DFT results

formula; space group; case; method; remark; result; expt.
Cu2SrSiS4; I-42m; antimony-for-silicon substitution (Sb(Si)), 1 out of 4; HSE06; doubtful: it includes the strain energy of another functional's geometry; substitutional energy 3.59 eV; -
CdHg5Se6; P31m; -; r2SCAN; -; "modulus of rigidity (Hill average) 13.38 GPa; Young's modulus E in the Hill approximation 36.84 GPa; alloy formation enthalpy from the P63mc parent compounds CdSe and HgSe 2.669 meV atom⁻¹; VRH Poisson's ratio 0.377; longitudinal wave speed cL in a polycrystal 3.021 km/s; polycrystalline transverse sound velocity 1.342 km/s"; -
full-Heusler Co2MnGe; -; iridium-for-manganese substitution (Ir(Mn)), x_Ir = 12.5%; PBEsol; -; "total spin magnetic moment of the cell 38.01 Bohr magnetons; maximum spin magnetic moment on a single atom 3.007 Bohr magnetons"; -
InPd4Sc2Y; R-3m; (10-10) face, 6.7 Å thin film; LDA; -; E_vac − EF 3.28 eV; -
Hg4SrZn3O8; R-3m; -; MACE-MPA-0+D3(BJ) (machine-learned potential); -; "C44 1.27 GPa; maximum zone-centre vibrational frequency of the computational cell 634.3 cm-1; alloy formation enthalpy from the R-3m parent compounds HgZnO2 and HgSrO2 54.47 meV atom⁻¹; VRH Poisson's ratio 0.415"; -
Al5Cu2Ni2Ru; -; (110) slab, approximately 8 Å thick, indexed in the ordered unit cell, with Ti on the outermost Al sites; HSE06; -; E_vac − EF 4.29 eV; -
Pd2Ca2Ge; C2/c; -; r2SCAN+SOC; -; electronic density of states near the Fermi level (within about 0.2 eV) 0.505 states/eV per atom; -
Ge4C; R-3m; -; HISS; -; electronic density of states near the Fermi level (within about 0.4 eV) 0.048 states/eV per atom; -
In3RuBa; Pm-3m; neutral vacant indium site (Va(In)), 40 atoms per supercell; HSE06; -; electronic density of states near the Fermi level (within about 0.4 eV) 0.517 states/eV per atom; -
Pt4CaP2; P42/mnm; neutral calcium-on-platinum antisite (Ca(Pt)), 28 atoms per supercell; HISS; -; electronic density of states near the Fermi level (within about 0.4 eV) 0.298 states/eV per atom; -
PdPt3; P63/mmc; -; r2SCAN+D3(BJ)-ATM; -; mean atomic volume 15.2 Å³ per atom; -
Ga2Cu3Pd3; Pmmm; -; vdW-DF3-opt1; -; electronic density of states near the Fermi level (within about 0.4 eV) 0.307 states/eV per atom; -
bixbyite In2O3; Ia-3; Ni substituting for In (site 1 of 2), 1 in 16; PBEsol; doubtful; substitutional energy 3.07 eV; -
orthorhombic AgCNS; -; bismuth-for-sulfur substitution (Bi(S)), 1 out of 8; HSE06; -; "theoretical maximum gap around the Fermi energy 2.034 eV; theoretical gap between the highest occupied and lowest unoccupied levels 0.000 eV"; AgCNS (C2/c): band gap = 3.4 eV (powder, nanostructure, diffuse reflectance)
Au3LaSr; Cmcm; (001) face, 4.6 Å thin film; WC; doubtful: it includes the strain energy of another functional's geometry; γ_surf 1.15 J/m2; -
PdCo2La6; P-31m; (11-20) face, 13.9 Å thin film; HSE06; -; E_vac − EF 2.65 eV; -
Pd6MnCr; P4/mmm; iron-for-chromium substitution (Fe(Cr)), 1 out of 4; N12; doubtful: it includes the strain energy of another functional's geometry; substitutional energy -0.21 eV; -
Bi5Y6Te; C2/m; -; HISS; -; electronic density of states near the Fermi level (within about 0.4 eV) 0.178 states/eV per atom; -
CoPd2; C2/m; (001) surface, 11.9 Å film; PBEsol; -; γ_surf 1.62 J/m2; -
Sn2NiPd9; P4/mmm; -; r2SCAN; "not the ground state; doubtful"; enthalpy of formation -0.29 eV per atom; -
ZnAu4PdMg2; P4/mmm; gallium-for-gold substitution (Ga(Au)), 1 out of 16; HSE12s; doubtful; electronic density of states near the Fermi level (within about 0.4 eV) 0.235 states/eV per atom; -
MoCrSr4O8; Cmmm; -; PBEsol; doubtful; incompressibility 139 GPa; -
HfTiCu; I4mm; (110) surface, 10.7 Å film; r2SCAN+D3(BJ)+SOC; -; E_vac − EF 4.01 eV; -
CaBa5; Amm2; (110) face, 9.1 Å thin film; LDA; -; electronic density of states near the Fermi level (within about 0.2 eV) 1.135 states/eV per atom; -